At the DFT (LDA) level, Na2Mn2CS (space group P4mm, No. 99) shows a net magnetic moment μ of 0.3 μB per atom. According to DFT-PBEsol, Na2W3O9 (space group P-3m1, No. 164) has a length of lattice vector a of 5.453 Å, a length of lattice vector c of 6.677 Å, a mass density of 7.162 g/cm³ and a mean nearest-neighbor separation of 2.033 Å. According to CHGNet 0.3.0 (machine-learned potential), Ga2AsSb (space group Pmm2, No. 25) ((001) plane strained biaxially by -2%) has an average volume per atom of 26 Å3/atom. According to DFT-PBE, Hf3ZrO8 (space group P-4m2, No. 115) has an average volume per atom of 11 Å3/atom. At the PET-OMat-S (machine-learned potential) level, Pb4SeS3 (space group Pm-3m, No. 221) ((001) plane strained biaxially by +2.4%) shows a strain energy of 12.03 meV atom⁻¹ and an average in-plane normal stress (+ tensile, − compressive) of 2.729 GPa. According to r2SCAN+D3(BJ), NbReS2Se2 (space group P-6m2) has a formation enthalpy of -0.7 eV per atom. At the PBE+D3(BJ) level, WMo2VS8 (space group Pm, No. 6) shows an average volume per atom of 17 Å3/atom. At the DFT-PBEsol level, wurtzite ZnS (space group P63mc) shows a modulus of rigidity (Hill average) of 33.87 GPa, an E_VRH of 89.02 GPa, an elastic stiffness constant C11 of 128.2 GPa, an elastic stiffness constant C12 of 61.93 GPa and an elastic stiffness constant C13 of 47.08 GPa. When it is measured, the shear modulus is 33.3 GPa (single crystal), the Young's modulus is 87.3 GPa (single crystal), the C11 is 122 GPa (single crystal, ultrasonic), the C12 is 59 GPa (single crystal, ultrasonic) and the C13 is 50.9 GPa. At the DFT-r2SCAN level, Ir2Au2Ga3Sn3 (space group Pm, No. 6) shows a D(E) averaged from about 0.2 eV below to about 0.2 eV above E_F of 0.258 states/eV per atom. According to DFT-PBE, marcasite-type RuSb2 (space group Pnnm, No. 58) ((001) plane strained biaxially by +1.2%) (remark: doubtful: the gap is so narrow that the bands may be crossed or inverted) has a theoretical bandgap of 0.0 eV. Experimentally, unstrained RuSb2 (marcasite, Pnnm) has a band gap of 0.29 eV (single crystal, electrical resistivity). According to DFT-PBEsol, Pb3S2Se (space group Immm) (-0.75% uniaxial strain along [100]) has a lowest zone-center optical phonon frequency (negative if imaginary) of 30.41 cm⁻¹. At the DFT-PBE level, Pb2HfTiO6 (space group P4mm, No. 99) shows a m_h* (harmonic average over directions) of 0.564 m_0. At the DFT-PBEsol level, Hg4SeTe3 (space group P3m1, No. 156) (fixed Cd4SeTe3 cell) shows a lowest zone-center optical phonon frequency (negative if imaginary) of 15.62 cm⁻¹. According to DFT-PBEsol, cadmoselite (CdSe) has a lowest zone-center optical phonon frequency (negative if imaginary) of 33.07 cm⁻¹. At the DFT-PBE level, Pb6SSe2Te3 (space group C2, No. 5) ((100) plane strained biaxially by +2.4%) shows a length of lattice vector a of 7.663 Å, a lattice parameter b of 13.93 Å, a length of lattice vector c of 7.984 Å, a mass density of 7.535 g/cm³, a mean nearest-neighbor separation of 3.012 Å and a minimum distance from Pb to its nearest neighbors of 2.852 Å. At the DFT-PBEsol level, WO3 (space group Pm-3m, No. 221) (-1.2% strain applied along the [111] axis) shows an average volume per atom of 14 Å3/atom. Experiment gives unstrained WO3 (P21/c) a volume of 13.24 Å³/atom (diffraction). According to DFT-PBE, HgPdO2 (space group Pmna, No. 53) has a mass density of 9.179 g/cm³, a mean nearest-neighbor separation of 2.099 Å, a length of lattice vector a of 5.475 Å, a lattice parameter b of 4.840 Å, a length of lattice vector c of 4.629 Å and a mean distance d_avg of the 4 nearest atoms from the Hg site of 2.326 Å. At the GW (G₀W₀@PBE) level, SiGe (space group P-3m1) (-3% uniaxial strain along [0001]) (remark: doubtful: the step to a band edge, which was taken from another method's bands, may not hold here) shows a theoretical smallest direct gap of 0.698 eV. According to GFN1-xTB (tight binding), NiSi2 (space group Fm-3m, No. 225) has an average volume per atom of 15 Å3/atom. Experiment gives it a volume of 13.17 Å³/atom (diffraction). According to PBE+D3(BJ), In2Ga3AlAs6 (space group Cm) has a theoretical smallest direct gap of 0.324 eV. At the DFT (LDA) level, HfSi3O8 (space group P2/m, No. 10) shows a theoretical bandgap of 1.7 eV. According to rev-vdW-DF2, a free-standing 2D crystal of MgC12 (fixed CdC12 cell) has a theoretical bandgap of 0.0 eV. According to DFT-PBEsol, HfGeSi2O8 (space group I-4m2, No. 119) has a formation enthalpy of -2.6 eV per atom. At the PET-MAD-S 1.6 (machine-learned potential) level, SnSiGe2 (space group P-4m2, No. 115) (+1.2% strain applied along the [001] axis) shows an average volume per atom of 25 Å3/atom. According to PET-OMat-S (machine-learned potential), Pb3Ge3WO12 (space group R3, No. 146) (remark: without LO-TO splitting) has a highest phonon wavenumber at q = 0 (without LO–TO splitting) of 828 cm⁻¹. According to PET-MAD-S 1.6 (machine-learned potential), GaAlN2 (space group Pm, No. 6) ((010) plane strained biaxially by +2.4%) has a strain energy of 15.65 meV atom⁻¹ and an average in-plane normal stress (+ tensile, − compressive) of 9.411 GPa. At the GW (G₀W₀@PBE) level, Ba2ZrTiO6 (space group Fm-3m, No. 225) (under 20 GPa) shows a theoretical bandgap of 4.0 eV. When Ba2ZrTiO6 (alloy, Pm-3m) at ambient pressure is measured, the band gap is 3.3 eV (diffuse reflectance). According to DFT-PBE, wurtzite GaAs (space group P6_3mc, No. 186) has an elastic-constant Debye temperature T_D of 319.3 K. In the lab, GaAs (F-43m) shows a Debye temperature of 344 K (0 K). At the DFT-PBE level, Zr6CN3 (space group R3, No. 146) ((0001) plane strained biaxially by -1.5%) shows an average volume per atom of 14 Å3/atom. According to rev-vdW-DF2, ScBN2 (space group P3m1, No. 156) has a D(E) averaged from about 0.2 eV below to about 0.2 eV above E_F of 0.139 states/eV per atom. According to DFT-r2SCAN, PbAl2ZrO6 (space group P4/mmm, No. 123) (fixed BaAl2ZrO6 cell) (remark: doubtful) has a m_h* (harmonic average over directions) of 0.738 m_0. According to DFT-r2SCAN, MgHgS2 (space group R3m) (-1.5% biaxial strain in the (0001) plane) (remark: without LO-TO splitting) has a highest phonon wavenumber at q = 0 (without LO–TO splitting) of 340 cm⁻¹.